Calculated properties

With vdW-DF-C09, we obtain for ordered In0.8Al0.1Ga0.1As (#8) (remark: doubtful: it includes the strain energy of another functional's geometry) a formation energy of -0.22 eV per atom.
Calculations on Sr4IrS6 (#167) with r²SCAN yield a formation energy of -1.79 eV per atom.
Calculations on Ca2Pd3Sb2 (#12) with r²SCAN+SOC (remark: doubtful: it includes the strain energy of another functional's geometry) yield a formation energy of -0.82 eV per atom.
With optB88-vdW, we obtain for Ga7Te10 (#155) (remark: doubtful: it includes the strain energy of another functional's geometry) a formation energy of -0.30 eV per atom. When it is measured, the formation enthalpy is -958 kJ/mol (relying on a tabulated enthalpy of Ga₂Te₃, at 298 K, by the electromotive force method).
With r²SCAN, we obtain for PdGa3 (#63) a formation energy of -0.32 eV per atom.
With PET-OMat-S (machine-learned potential), we obtain for Ca5Zn4Ge (P4/mmm) a formation energy of -0.30 eV per atom.
Calculations on RhPt (R-3m) with PET-MAD-S 1.6 (machine-learned potential) yield a formation energy of -0.04 eV per atom.
Calculations on WPt3 (#59) with GGA-PBEsol yield a formation energy of -0.31 eV per atom.
Calculations on Sc5Ag4In (P4/mmm) with HSE (remark: doubtful: it includes the strain energy of another functional's geometry) yield a formation energy of -0.34 eV per atom.
Calculations on Li2SnO3 (#36) with MACE-MPA-0+D3(BJ) (machine-learned potential) yield a formation energy of -1.99 eV per atom.
Calculations on ordered Hf0.5Ti0.5NbCoSi2 (#8) with HSE yield a formation energy of -0.71 eV per atom.
Calculations on Zr4Ta2NiGe2 (#38) with OFR2 (remark: doubtful: it includes the strain energy of another functional's geometry) yield a formation energy of -0.42 eV per atom.